First-principles data

MACE-MPA-0 (machine-learned potential) gives Pt4Ag4Mg3Pb in Pmm2 an E_form of -0.24 eV atom⁻¹.
GGA-PBE predicts that GaScO3 in No. 12 (remark: doubtful: it includes the strain energy of another functional's geometry) has an E_form of -2.70 eV atom⁻¹.
vdW-DF predicts that WGeSi in No. 107 (remark: doubtful: it includes the strain energy of another functional's geometry) has an E_form of 0.21 eV atom⁻¹.
When SnS (Pnma) is measured, the formation enthalpy is -100 kJ/mol, or -0.52 eV per atom. GGA-PBE gives alpha-tin(II) sulfide an E_form of -0.44 eV atom⁻¹.
DFT-LDA gives TaWS2Se2 in Cm (remark: doubtful: it includes the strain energy of another functional's geometry) an E_form of -0.90 eV atom⁻¹.
SevenNet-0 (machine-learned potential) gives ordered AlAs0.25Sb0.75 in No. 8 an E_form of -0.25 eV atom⁻¹.
MACE-MPA-0 (machine-learned potential) gives Ga2CdNa in No. 225 an E_form of -0.03 eV atom⁻¹.
GGA-PBEsol gives ordered FeSe0.5Te0.5 in No. 59 an E_form of -0.05 eV atom⁻¹.
PBE+D3(BJ) gives InLu2SbO6 in No. 146 (remark: doubtful: it includes the strain energy of another functional's geometry) an E_form of -2.42 eV atom⁻¹.
r²SCAN gives ordered PtGe0.5Si0.5 in No. 11 an E_form of -0.58 eV atom⁻¹.
DFT-LDA predicts that Ga3Na2 in No. 139 has an E_form of -0.11 eV atom⁻¹.
GGA-PBEsol gives BiAg4Li8Sb3 in No. 215 an E_form of -0.45 eV atom⁻¹.